formula & space group & case & measured & method & remark & net magnetization [μ_B/atom] \\
\hline
Ruddlesden–Popper Sr$_3$Ru$_2$O$_7$ & I4/mmm & +1% equibiaxial strain in (110) & - & HISS & - & 0.33 \\
Mg$_2$ScMoO$_6$ & C2/m & - & - & DFT-PBEsol & - & 0.10 \\
tetrataenite (NiFe) & - & applied [001]–[100] shear of +1.12% & unstrained NiFe (alloy, Fm-3m): saturation moment per atom 1.64 μB (magnetic induction) & SCAN+rVV10 & - & 1.74 \\
V3Mn2ReCo3Pt3 & P-1 & -0.75% biaxial strain in the (100) plane & - & DFT-PBEsol & doubtful & 0.27 \\